Calculated properties

Task: estimate the vdW-DF2 result for InB7N8 [Imm2] (remark: doubtful: it includes the strain energy of another functional's geometry).
Answer: heat of formation -0.68 eV atom⁻¹

Task: estimate the revPBE result for Fe7NiB4 [Cmm2].
Answer: total magnetic moment per atom 1.05 μ_B/atom

Task: estimate the GFN1-xTB (tight binding) result for ReMo3S5Se3 [P3m1] (remark: doubtful: it relaxed to a cell whose proportions differ from the given one's by over 8%).
Answer: atomic volume 18.4 Å³/atom

Task: estimate the PBEsol result for hcp La [P63/mmc].
Answer: calculated band gap Eg 0.00 eV
Experiment gives La (Fm-3m) a band gap of 0 eV (a metal, no gap).

Task: estimate the AM05 result for CuAu-type GaInAs2 (+3% uniaxial deformation along [110]).
Answer: atomic volume 25.8 Å³/atom

Task: estimate the PBE+U result for Mn3La4O12 [R-3].
Answer: heat of formation -2.96 eV atom⁻¹

Task: estimate the MACE-MPA-0 (machine-learned potential) result for GaScAl2O6 [R3] (+0.8% biaxial strain in the (11-20) plane).
Answer: atomic volume 9.9 Å³/atom

Q: What does PET-OMat-S (machine-learned potential) give for SnVO4 [Pnc2]?
A: The softest optical mode frequency at q = 0 (negative if unstable) is -306.1 cm-1.

Q: What does PBE give for Na6GeS [P-6m2] (2 GPa)?
A: The density of states N(E) averaged over approximately EF ± 0.2 eV is 0.262 states/eV per atom.

Task: estimate the r2SCAN+rVV10 result for Mo3WS6Se2 [Pmm2].
Answer: calculated band gap Eg 0.93 eV

Q: What does optB88-vdW give for RuAl2B6 [R-3m] (remark: doubtful: it includes the strain energy of another functional's geometry)?
A: The heat of formation is -0.02 eV atom⁻¹.

Task: estimate the PET-OMAD-S (machine-learned potential) result for TeSe2 [P4_32_12] (+2% isotropic strain within the (110) plane).
Answer: strain energy 4.515 meV atom⁻¹ and ⟨σ∥⟩ (tension positive) 1.193 GPa

Q: What does LAK give for T′-La2PdO4 [I4/mmm] (at 2 GPa)?
A: The atomic volume is 15.2 Å³/atom.
Experiment gives La2PdO4 (I4/mmm) at ambient pressure a volume of 14.82 Å³/atom (diffraction).

Q: What does PBE give for AlZnPd [F-43m]?
A: The calculated band gap Eg is 0.00 eV.

Q: What does SevenNet-0 (machine-learned potential) give for cobalt [Im-3m] (remark: doubtful: the cell is unstable against strain in DFT)?
A: The GH is 40.57 GPa, the Young's modulus (Voigt–Reuss–Hill average) is 104.8 GPa, the elastic stiffness coefficient c11 is 86.07 GPa, the elastic stiffness coefficient c12 is 82.34 GPa, the elastic stiffness coefficient c44 is 126.4 GPa and the Poisson's ratio (Voigt–Reuss–Hill average) is 0.291.
In the lab, Co (P63/mmc) shows a shear modulus of 75 GPa and a Young's modulus of 211 GPa (modulus in tension). In the lab, Co (α (hexagonal), P63/mmc) shows a Poisson's ratio of 0.32.

Task: estimate the PW91 result for Ni6TaGeSi [P-6] (on the lattice of Pt6TaGeSi).
Answer: calculated band gap Eg 0.00 eV